## In3As2 (P-3m1)
HSE03 results
volume: 27 Å³/atom

## hexagonal Y3PdNiCuAl3 (P-6, hexagonal)
DFT-r2SCAN results
volume: 19 Å³/atom

## tetragonal SnSi7 (I-42m, tetragonal), -3% biaxial strain in the (001) plane
DFT-r2SCAN results
volume: 21 Å³/atom

## rhombohedral Sn6Si3Ge (R3m, rhombohedral), at 6 GPa
N12 results
volume: 26 Å³/atom

## BeSnGe2P4 (I-4)
HISS results
volume: 20 Å³/atom

## monoclinic La4Se3SCl4 (Pm, monoclinic), -1.2% biaxial strain in the (001) plane
DFT-PBEsol results
volume: 24 Å³/atom

## orthorhombic Y2Ag4GaSi3 (Amm2, orthorhombic)
DFT-PBEsol results
volume: 18 Å³/atom

## rhombohedral NaSc2BiO6 (R3, rhombohedral), at 8 GPa
DFT-r2SCAN results
volume: 12 Å³/atom

## cubic SrBaAgBi (F-43m, cubic)
PET-OMAD-S (machine-learned potential) results
volume: 33 Å³/atom

## 1T-GeS2 (P-3m1, trigonal)
r2SCAN+rVV10 results
volume: 20 Å³/atom
experimental value: GeS2 (I-42d): volume 22.88 Å³/atom (diffraction)

## orthorhombic AuGa (Pnma, orthorhombic)
DFT-HSE06 results
remark: doubtful: it relaxed to a cell whose proportions differ from the given one's by over 8%
volume: 18 Å³/atom
experimental value: volume 17.14 Å³/atom (diffraction)

## rhombohedral Hf2ZnN (R-3m, rhombohedral), +1.2% biaxial strain in the (0001) plane
DFT-PBEsol results
volume: 15 Å³/atom

## hexagonal TiN (P-6m2, hexagonal)
MS-B86bl results
volume: 10 Å³/atom
experimental value: TiN (Fm-3m): volume 9.49 Å³/atom (diffraction)

## HfNbSiN (R3m)
DFT-r2SCAN results
volume: 14 Å³/atom

## two-layer pseudowollastonite (CaSiO3) (C2/c, monoclinic), +1% biaxial strain in the (001) plane
DFT-r2SCAN results
volume: 13 Å³/atom
experimental value: unstrained CaSiO3 (C2/c): volume 13.27 Å³/atom (diffraction)

## TaCo5 (Cmmm)
DFT-r2SCAN results
volume: 12 Å³/atom

## orthorhombic InGa2AlP4 (Amm2, orthorhombic)
DFT-r2SCAN results
volume: 22 Å³/atom

## orthorhombic HfWO5 (Amm2, orthorhombic)
DFT-r2SCAN results
volume: 14 Å³/atom

## tetragonal Ga4N2PAs (I-4, tetragonal)
PET-OMat-S (machine-learned potential) results
volume: 16 Å³/atom

## triclinic Mg2PbSiPAs3 (P1, triclinic)
SevenNet-0 (machine-learned potential) results
volume: 27 Å³/atom

## tetragonal BeSiBi2 (I-42d, tetragonal)
DFT-r2SCAN results
volume: 27 Å³/atom

## Ca2CuS3 (Immm)
SevenNet-l3i5 (machine-learned potential) results
volume: 21 Å³/atom

## Ir4Mg3In5 (P-43m)
DFT-r2SCAN results
volume: 21 Å³/atom

## trigonal Ta5VCN2 (P3m1, trigonal)
DFT-r2SCAN results
volume: 13 Å³/atom

## tetragonal ScAlN2 (I4_1/amd, tetragonal), -4.5% biaxial strain in the (110) plane
PET-OMat-S (machine-learned potential) results
volume: 9 Å³/atom

## Ga3AlAsSb2P (Pm)
DFT (LDA) results
volume: 24 Å³/atom

## cubic PtSi2 (Fm-3m, cubic)
r2SCAN-L results
volume: 16 Å³/atom

## orthorhombic Sr2ZnO3 (Pnma, orthorhombic), +2% biaxial strain in the (100) plane
rigid-ion Morse (force field) results
volume: 15 Å³/atom

## VSeCl (C2/m)
rVV10 results
volume: 20 Å³/atom

## monoclinic CdZn3W4O16 (P2, monoclinic), +1% biaxial strain in the (100) plane
DFT-PBEsol results
volume: 11 Å³/atom

## cubic CaRhCu4 (F-43m, cubic)
DFT-PBEsol results
volume: 14 Å³/atom

## monoclinic MgSc2HfN4 (P2/m, monoclinic)
DFT-r2SCAN results
volume: 11 Å³/atom